Within r2SCAN, ZnGa3 (P4/mmm) (+1.5% uniaxial strain along [110], other dimensions held) is found to have a theoretical VBM–CBM gap of 0.00 eV.
Within PET-OMAD-S (machine-learned potential), a 2D sheet of ScSbSe<sub>3</sub> (in-plane strain: +0.8%, biaxial) is found to have a strain-induced change in total energy of 0.911 meV/atom and an average in-plane stress σ<sub>2D</sub> (+ tensile, − compressive) of 0.677 N/m.
In<sub>3</sub>LiSb<sub>2</sub>Te<sub>2</sub> (P-4m2) was studied in PBEsol, where its compression modulus equals 33 GPa.
Al<sub>6</sub>CuAgCo<sub>2</sub> (P3m1) (at 12 gigapascals) was studied in PET-MAD-S 1.6 (machine-learned potential), where its cell volume per atom equals 13.5 Å³ per atom.
Y2CuAgO4 (P-6m2) was studied in mBJ, where its theoretical VBM–CBM gap equals 2.14 eV.
GaIn<sub>2</sub>BNP<sub>3</sub> (P1) (-2% equibiaxial strain in (010)) was studied in r2SCAN, where its theoretical VBM–CBM gap equals 0.40 eV.
Within SevenNet-0 (machine-learned potential), Ni<sub>2</sub>PtPdGe<sub>2</sub> (P4mm) is found to have a single-crystal elastic constant C11 of 175.9 GPa, a single-crystal elastic constant C12 of 165.2 GPa, a single-crystal elastic constant C13 of 148.4 GPa, a single-crystal elastic constant C33 of 264.2 GPa and a single-crystal elastic constant C44 of -9.05 GPa.
Within PET-OMAD-S (machine-learned potential), luzonite Cu<sub>3</sub>AsS<sub>4</sub> is found to have a formation energy of -0.24 eV/atom. In experiments on Cu3AsS4 (phase not stated), the formation enthalpy is -172.2 kJ/mol, or -0.2231 eV/atom (298 K, EMF).
Cd<sub>2</sub>HgS<sub>2</sub>Se (R3m) was studied in EV93, where its theoretical VBM–CBM gap equals 0.65 eV.
Within PBEsol, MnB<sub>4</sub> (manganese tetraboride) (Pnnm) (+2.25% [100] uniaxial strain) is found to have a magnetization M of 0.10 Bohr magnetons per atom.
Na<sub>2</sub>SrS<sub>2</sub> (I4/mmm) was studied in WC, where its electron effective mass m* equals 0.24 m_0.
Within PBEsol, FeMn (Pm-3m) is found to have a cell volume per atom of 10.7 Å³ per atom.
PtAuO2 (P2/m) (-1% uniaxial strain along [001]) was studied in r2SCAN, where its a-axis lattice constant equals 6.040 Å, its length of lattice vector b equals 3.108 Å, its c-axis lattice parameter equals 6.162 Å, its ρ equals 12.44 g/cc, its mean NN distance equals 2.087 Å and its shortest bond length from Au to its first coordination sphere equals 1.995 Å.
Within r2SCAN+SOC, Cd<sub>4</sub>Cu<sub>2</sub>La<sub>3</sub> (C2/m) is found to have a density of states within about 0.2 eV of the Fermi energy of 0.735 states/eV per atom.
Within r2SCAN+rVV10, CSe<sub>2</sub> (carbon diselenide) (P4<sub>2</sub>/mnm) (at 3 gigapascals) is found to have a volume change of -20.48 %.
MgNa<sub>2</sub>GeS<sub>4</sub> (I-42m) was studied in PBEsol, where its theoretical VBM–CBM gap equals 2.42 eV.
Al<sub>4</sub>SnFe<sub>7</sub> (P-3m1) was studied in HLE17, where its density of states within about 0.4 eV of the Fermi energy equals 0.668 states/eV per atom, its spin polarisation near the Fermi level equals -59.88 % and its largest local spin magnetic moment μ<sub>spin</sub> equals 2.623 Bohr magnetons.
Within r2SCAN, SnAg<sub>2</sub> (Cmcm) is found to have a compression modulus of 76 GPa.
Within r2SCAN, Pb<sub>2</sub>GeSe<sub>4</sub> (P2<sub>1</sub>/m) is found to have a theoretical VBM–CBM gap of 1.09 eV. In experiments on Pb2GeSe4 (α, monoclinic), the band gap is 1.42 eV.
Within rev-vdW-DF2, B2 YZn (Pm-3m) is found to have a single-crystal elastic constant C44 of 44.46 GPa, a polycrystalline Poisson's ratio ν (Hill average) of 0.276, a longitudinal wave velocity of the polycrystalline aggregate of 4.347 km/s, a transverse acoustic velocity v<sub>T</sub> in polycrystalline form of 2.418 km/s and a Debye temperature derived from elastic moduli of 284.7 K. As measured, it has a C44 of 47.3 GPa (single crystal, single-crystal measurement) and a Debye temperature of 306.8 K (single crystal, from elastic constants, single-crystal elastic constants).
Zn<sub>2</sub>Mg<sub>2</sub>S<sub>3</sub>Te (R3m) was studied in HSE06, where its theoretical VBM–CBM gap equals 1.26 eV.
Within PBEsol, PdPt<sub>2</sub>Fe<sub>8</sub>Mn (Amm2) (shear strain of +2.25% between the [001] and [010] directions) (remark: not the ground state) is found to have a magnetization M of 2.09 Bohr magnetons per atom.
Sr2Sc2O5 (P4/mmm) was studied in LDA (VWN) (remark: doubtful), where its reciprocal of the direction-averaged inverse hole effective mass equals 1.152 m_0.
Within r2SCAN, Ca6HfS8 (Fm-3m) (+3% uniaxial strain along [111]) is found to have a reciprocal of the direction-averaged inverse hole effective mass of 0.678 m_0, a strain-induced change in total energy of 5.359 meV/atom and a σ (uniaxial, tension positive) of 2.465 GPa.
Within r2SCAN, BaNa2GeSSe3 (P1) is found to have a formation energy of -1.33 eV/atom.
SnZnCu<sub>2</sub>STe<sub>3</sub> (Cm) was studied in r2SCAN, where its ρ equals 5.746 g/cc, its mean NN distance equals 2.438 Å, its a-axis lattice constant equals 8.369 Å, its length of lattice vector b equals 8.444 Å, its c-axis lattice parameter equals 7.255 Å and its angle between the a and c axes of the conventional cell equals 125.1 deg.
A 2D sheet of TiHf<sub>3</sub>S<sub>8</sub> (in-plane strain: +3%, biaxial) was studied in HSE06, where its theoretical direct gap E<sub>g</sub>,dir equals 1.810 eV and its average in-plane stress σ<sub>2D</sub> (+ tensile, − compressive) equals 2.709 N/m.
CsMnCl<sub>3</sub> (caesium manganese chloride) (Pm-3m) (+1.5% equibiaxial strain in (001)) was studied in PBEsol, where its largest local spin magnetic moment μ<sub>spin</sub> equals 4.325 Bohr magnetons, its magnetocrystalline anisotropy energy E<sub>MCA</sub> (positive favors an easy axis) equals -0.003 meV/atom, its uniaxial magnetocrystalline anisotropy constant K<sub>u</sub> (positive for easy axis) equals -0.017 MJ/m³, its orbital moment m<sub>orb</sub> of the most strongly magnetic element equals 0.004 Bohr magnetons, its strain-induced change in total energy equals 2.137 meV/atom and its mean in-plane stress σ<sub>∥</sub> (positive = tensile) equals 0.967 GPa.
Ga3Al2N4P (R3m) was studied in PET-OMAD-S (machine-learned potential) (remark: without LO-TO splitting), where its maximum zone-center phonon frequency (no LO-TO splitting) equals 740 cm-1.
AlGa<sub>3</sub>Sb<sub>4</sub> (Cm) was studied in r2SCAN, where its formation energy equals -0.22 eV/atom.
Co<sub>6</sub>RhRu<sub>3</sub> (P3m1) was studied in r2SCAN (remark: doubtful), where its cell volume per atom equals 12.0 Å³ per atom.
Within EAM (force field), Ni<sub>4</sub>PtFe<sub>3</sub> (C2/m) is found to have a compression modulus of 169 GPa.